PBE0 predicts that ordered Si<sub>0.5</sub>Ge<sub>0.5</sub> [R3m, rhombohedral] has a computed minimum direct energy gap of 1.690 eV.

r²SCAN+D3(BJ) predicts that GeO<sub>8</sub>SiSn<sub>2</sub> [P2/m, monoclinic] has a computed bandgap of 1.8 eV.

rVV10 predicts that a 2D sheet of rhodium(IV) oxide (RhO<sub>2</sub>) has a computed bandgap of 0.0 eV.

MACE-MPA-0 (machine-learned potential) predicts that famatinite (Cu<sub>3</sub>S<sub>4</sub>Sb) (+1.5% biaxial strain parallel to (001)) has a volume per atom of 20 Å^3/atom. In the lab, unstrained Cu3S4Sb (I-42m) shows a volume of 19.49 Å³/atom (diffraction).

DFT (r2SCAN) gives Cu<sub>3</sub>Ni [Fm-3m, cubic] a N(E) within ~0.2 eV of E<sub>F</sub> of 0.391 states/eV per atom and a mean Fermi speed of 6.066 10⁵ m/s.

hybrid DFT (HSE06) gives a 2D sheet of GeSb<sub>4</sub>SnTe<sub>8</sub> (+0.8% in-plane uniaxial strain perpendicular to the shortest lattice vector) (remark: doubtful: the k-points may have missed a band edge, or a crossing of bands) an ionisation energy of 5.4 eV.

DFT-PBEsol gives ordered Ge<sub>1.5</sub>Si<sub>1.5</sub>N<sub>4</sub> [Pm, monoclinic] (+2% biaxial strain parallel to (010)) (remark: doubtful) a m<sub>h</sub>* (harmonic average over directions) of 4.059 m_0 and a total energy per atom referenced to zero strain of 12.68 meV atom⁻¹.

PET-OMat-S (machine-learned potential) predicts that delafossite CuInO2 [R-3m] has a volume per atom of 14 Å^3/atom. Measurements on it find a volume of 13.60 Å³/atom (diffraction).